Computed values

WMoSe$_{4}$ in C2/m; MACE-MPA-0+D3(BJ) (machine-learned potential); cell volume per atom: 20.6 A^3/atom
TaWGe$_{2}$Si$_{2}$ in Amm2; MACE-MPA-0 (machine-learned potential); cell volume per atom: 14.7 A^3/atom
1T-tantalum disulphide in P$\bar{3}$m1; optB88-vdW; cell volume per atom: 19.4 A^3/atom [measured: TaS2 (Fmm2): volume 35.06 Å³/atom (diffraction)]
Al$_{6}$AsP$_{2}$Sb$_{3}$ in Cm; PET-MAD-S 1.6+D3(BJ) (machine-learned potential); cell volume per atom: 24.9 A^3/atom
AuAlC$_{2}$N$_{4}$ in C2/m; PET-OMat-S (machine-learned potential); cell volume per atom: 12.3 A^3/atom
CaZnCd$_{2}$O$_{4}$ in P$\bar{4}$2m; LDA; cell volume per atom: 14.7 A^3/atom
diantimony tritelluride in Pnma; PBE+D3(BJ); cell volume per atom: 31.7 A^3/atom [measured: Sb2Te3 (R-3m): volume 31.24 Å³/atom (diffraction)]
TiV$_{3}$Pd$_{4}$Si$_{4}$ in Pm; SevenNet-l3i5 (machine-learned potential); cell volume per atom: 14.3 A^3/atom